SnTiS4 (P3m1), bismuth on the tin site (Bi_Sn), 1 in 4 by PBE+D3(BJ) -> substitution energy 1.6 eV
NiFeB2 (Pmn21), (010) facet, 15.3 Å film by DFT-r2SCAN -> work function 4.4 eV
VGaS4 (Cmcm), (110) facet, 16.9 Å film by DFT-PBEsol -> ionization energy 4.4 eV
SrHBr (P4/nmm), neutral bromine self-interstitial (Br_i), 24-atom cell by HSE06@PBE (remark: doubtful: a label or description may not fit the structure that was computed) -> calculated widest gap near the Fermi level 2.936 eV, calculated gap between filled and empty levels 1.415 eV, net spin moment of the cell 1 μB, largest spin moment on one atom 0.054 μB
Sb4SeTe5 (C2/m), 2D sheet, 1 layer by HSE06@PBE -> calculated band gap 1.0 eV
Sn2Pb2Pd (P2/c), (100) facet, 18.1 Å film by DFT-PBE -> work function 3.8 eV
PdNiGeSi (P21) by PET-OMat-S (machine-learned potential) -> volume 15 Å³/atom
GeSiO4 (C2221), (110) facet, 15.0 Å film by MACE-MPA-0 (machine-learned potential) -> surface energy 0.9 J/m2
Cd3Se2Te (P-3m1), bromine on the tellurium site (Br_Te), 1 in 4 by DFT-PBE -> density of states within about 0.4 eV of the Fermi level 0.147 states/eV per atom
Hf3C2N (I4/mmm) by DFT-PBEsol -> lowest optical phonon at the zone centre (negative if imaginary) 136.7 cm⁻¹
Ni6CuAu5 (Pmm2) by DFT-r2SCAN (remark: doubtful) -> spin polarisation near the Fermi level -56.58 %
TiZrSe2S2 (Cmmm) by MACE-MPA-0 (machine-learned potential) -> volume 23 Å³/atom
NbTaY2O8 (C2), calcium on the yttrium site (Ca_Y) (site 1 of 2), 1 in 4 by AM05 (remark: doubtful) -> net spin moment of the cell 0.399 μB, largest spin moment on one atom 0.041 μB
rock-salt TiC (Fm-3m), (001) surface, 17.2 Å film by DFT-PBEsol -> work function 4.6 eV; vs expt.: work function = 3.8 eV ((001) face, experiment quoted from Oshima et al.)
MoTiSi2 (Imm2), (100) facet, 7.7 Å film by DFT (LDA) -> density of states within about 0.2 eV of the Fermi level 0.598 states/eV per atom
Sb2Te3 (Pnma), 2D sheet, 2 layers by HSE06@PBE -> calculated smallest direct gap 0.973 eV
α-Ga2O3 (R-3c) by HSE03 -> calculated band gap 4.3 eV; vs expt.: band gap = 5.1 eV (α, corundum)
Ga2AsSb (Pmm2), germanium on the arsenic site (Ge_As) (site 1 of 2), 1 in 6 by MACE-MPA-0 (machine-learned potential) -> substitution energy 0.7 eV
BiAuAsBr (R3m), 2D sheet, 1 layer by revPBE+D3(BJ) (remark: doubtful) -> work function 5.1 eV
Al2Se3 (Cc), As substituting for Se (site 1 of 3), 1 in 18 by PET-OMat-S+D3(BJ) (machine-learned potential) -> substitution energy 1.9 eV
BaMgC2O6 (R-3m), (11-20) surface, 10.1 Å film by SevenNet-l3i5 (machine-learned potential) -> surface energy 0.7 J/m2
P2Se3 (P21/c), sheet, 2 layers by DFT (LDA) -> calculated smallest direct gap 1.736 eV
SnSi3CGe3 (R3m), neutral germanium vacancy (V_Ge) (site 1 of 3), 32-atom cell, from the pure elements by optB88-vdW (remark: doubtful: it includes the strain energy of another functional's geometry) -> defect formation energy 2.5 eV
MnP-type PdSi, zinc on the silicon site (Zn_Si), 1 in 16 by DFT-PBE -> density of states within about 0.4 eV of the Fermi level 0.265 states/eV per atom
Ge2SeS (Pmc21), 2D sheet, 2 layers by GLLB-SC -> calculated band gap 1.9 eV; vs expt.: bulk Ge2SeS (alloy, Pnma): band gap = 1.28 eV (optical absorption)
SnSi3 (Fmm2), (010) facet, 4.8 Å film, hydrogen-capped by optB88-vdW -> surface energy relative to the bulk and H2 molecules 0.302 J/m²
TiZrGeSi3 (C2) by SevenNet-l3i5 (machine-learned potential) -> energy of formation -0.5 eV/atom
V4Fe4BiSb3 (P-43m) by DFT-r2SCAN -> bulk modulus 169 GPa
AlCuCoTi (P4mm), (110) facet, 7.9 Å film by DFT-PBE (remark: doubtful: it includes the strain energy of another functional's geometry) -> surface energy 1.6 J/m2
NiPtGe2 (P21/m), (010) facet, 5.4 Å film by DFT-PBE -> density of states within about 0.2 eV of the Fermi level 0.537 states/eV per atom
Al2Sc2SiO8 (C2/m) by DFT-PBEsol -> energy of formation -3.1 eV/atom
Nb2AsP (Imm2), (100) surface, 8.5 Å film by DFT-PBE -> calculated band gap 0.0 eV